DFT results

In the lab, unstrained Hf3Ni2Si3 (Cmcm) shows a volume of 15.35 Å³/atom (diffraction). According to GGA-PBEsol, Hf3Ni2Si3 (Cmcm) (+0.8% biaxial strain in the (010) plane) has a volume per atom of 15.0 Å3/atom.
At the PW91 level, manganese telluride (Fm-3m) ((111)-layered antiferromagnetic order) (remark: doubtful: it includes the strain energy of another functional's geometry) shows an energy relative to the FM-initialized state of -106.3 meV per Mn atom.
According to LDA, PbZnBiI (P-6m2) (remark: doubtful: it includes the strain energy of another functional's geometry) has a ΔHf of -0.10 eV per atom.
At the GGA-PBE level, GaAlNP (P3m1) shows a volume per atom of 15.7 Å3/atom.
At the r²SCAN level, AgCu2Sn (R-3m) (4.5 GPa) shows a volume per atom of 15.2 Å3/atom.
According to MACE-MPA-0 (machine-learned potential), ScInN2 (P3m1) has an elastic stiffness constant C44 of 42.96 GPa, a Poisson's ratio from the Hill-averaged bulk and shear moduli of 0.322, a longitudinal sound velocity vl (polycrystalline) of 5.760 km s⁻¹, a transverse acoustic velocity vT in polycrystalline form of 2.953 km s⁻¹ and a Debye characteristic temperature from elastic data of 397.2 K.
At the GGA-PBE level, Ga5AlAs6 (Cm) ((001) plane strained biaxially by -0.75%) shows a distance from aluminum to the furthest atom in its first coordination sphere of 2.482 Å and a strain along the (001) plane normal of 0.351 %.
According to GGA-PBE, hafnium silicate (Cmmm) has a calculated direct band gap of 1.984 eV.